1. NiO2 (nickel dioxide), nanosheet: SCAN (remark: without LO-TO splitting) highest-frequency Γ mode without LO–TO splitting 704 1/cm
2. cubic perovskite barium titanium oxide: vdW-DF-cx (remark: without LO-TO splitting) highest-frequency Γ mode without LO–TO splitting 471 1/cm [experiment: BaTiO3 (tetragonal perovskite, P4mm): highest zone-centre phonon = 520 cm⁻¹ (powder, 300 K, Raman spectroscopy)]
3. tetragonal Co2RhNb [P4/mmm]: DFT (PBEsol) (remark: without LO-TO splitting) highest-frequency Γ mode without LO–TO splitting 252 1/cm
4. monoclinic Ge3C [P21/m]: PET-OMAD-S (machine-learned potential) (remark: without LO-TO splitting) highest-frequency Γ mode without LO–TO splitting 674 1/cm
5. B1 potassium iodide, -1.5% strain applied along the [110] axis: PBEsol+D3(BJ) (remark: without LO-TO splitting) highest-frequency Γ mode without LO–TO splitting 120 1/cm [experiment: KI (Fm-3m): highest zone-centre phonon = 101 cm⁻¹ (film, far-infrared transmission)]
6. rhombohedral Ga3InMg2O8 [R-3m]: MACE-MPA-0 (machine-learned potential) (remark: without LO-TO splitting) highest-frequency Γ mode without LO–TO splitting 632 1/cm
7. orthorhombic Bi2Li2Se3S [Imm2]: PET-MAD-S 1.6 (machine-learned potential) (remark: without LO-TO splitting) highest-frequency Γ mode without LO–TO splitting 207 1/cm
8. Na2HgGeO4 [Pmm2]: DFT (PBEsol) (remark: without LO-TO splitting) highest-frequency Γ mode without LO–TO splitting 594 1/cm
9. cubic SnCoRu2 [Fm-3m]: MACE-MPA-0 (machine-learned potential) (remark: without LO-TO splitting) highest-frequency Γ mode without LO–TO splitting 195 1/cm
10. monoclinic Ti3ZrSi4 [Pm]: PET-OMAD-S (machine-learned potential) (remark: without LO-TO splitting) highest-frequency Γ mode without LO–TO splitting 443 1/cm
11. Mg3CdO4 [Pm-3m]: DFT (PBEsol) (remark: without LO-TO splitting) highest-frequency Γ mode without LO–TO splitting 568 1/cm
12. galena (lead sulphide) [Fm-3m], -0.75% strain applied along the [001] axis: DFT-LDA (remark: without LO-TO splitting) highest-frequency Γ mode without LO–TO splitting 98 1/cm [experiment: unstrained PbS (Fm-3m): highest zone-centre phonon = 65 cm⁻¹ (at 300 K)]
13. monoclinic Zn3MgO4 [Cm], (100) in-plane biaxial strain of +2.4%, no out-of-plane cell relaxation: DFT (PBEsol) (remark: without LO-TO splitting) highest-frequency Γ mode without LO–TO splitting 503 1/cm
14. rhombohedral Al4P3As [R3m]: r2SCAN+D3(BJ) (remark: without LO-TO splitting) highest-frequency Γ mode without LO–TO splitting 473 1/cm
15. orthorhombic GeSi5 [Imm2]: Tersoff (force field) (remark: without LO-TO splitting) highest-frequency Γ mode without LO–TO splitting 531 1/cm
16. monoclinic VTaS5 [Pm]: PET-MAD-S 1.6 (machine-learned potential) (remark: without LO-TO splitting) highest-frequency Γ mode without LO–TO splitting 410 1/cm